## TiTa3C4 (P3m1, trigonal)
PET-OMat-S (machine-learned potential) results
volume: 13.9 Å³ per atom

## ScGe2SbTe5 (P3m1, trigonal)
LDA results
volume: 27.8 Å³ per atom

## PbZrO3 (Pnma)
SevenNet-0 (machine-learned potential) results
volume: 14.6 Å³ per atom
expt.: PbZrO3 (Pbam): volume = 14.27 Å³/atom (100 K, diffraction)

## Fe2Co3Ni3 (P4mm), -1.5% biaxial strain in the (001) plane
MACE-MPA-0 (machine-learned potential) results
volume: 11.1 Å³ per atom

## lead scandium niobate (Amm2, orthorhombic), uniaxially strained by +1% along [100]
PET-OMAD-S+D3(BJ) (machine-learned potential) results
volume: 13.4 Å³ per atom

## 3C-silicon carbide, uniaxially strained by -1% along [001]
PBE results
volume: 10.5 Å³ per atom
expt.: unstrained SiC (F-43m): volume = 10.35 Å³/atom (diffraction)

## Ge2STe (R3m, rhombohedral), biaxially strained by +0.5% in the (10-10) plane
PBE results
volume: 25.0 Å³ per atom

## B2 platinum manganese
r²SCAN+rVV10 results
remark: not the ground state
volume: 14.9 Å³ per atom
expt.: MnPt (P4/mmm): volume = 14.66 Å³/atom (diffraction)

## GaAlP2 (R3m), at 6 GPa
r2SCAN results
volume: 19.4 Å³ per atom

## germanium-I
GFN1-xTB (tight binding) results
volume: 24.4 Å³ per atom
expt.: volume = 22.64 Å³/atom (298 K, diffraction)

## MoTiS4 (Cmmm)
PBE results
volume: 19.3 Å³ per atom

## TaN (P63/mmc)
LAK results
volume: 11.1 Å³ per atom
expt.: volume = 9.89 Å³/atom (diffraction)

## Y2CdZrO6 (P21/c, monoclinic)
PBE results
volume: 14.1 Å³ per atom

## CaAl2HfO6 (R32, rhombohedral)
CHGNet 0.3.0+D3(BJ) (machine-learned potential) results
volume: 9.9 Å³ per atom

## SnZnSi2O6 (C2/c)
PBEsol results
volume: 13.4 Å³ per atom

## KScTi2O6 (Amm2)
SevenNet-0 (machine-learned potential) results
volume: 12.2 Å³ per atom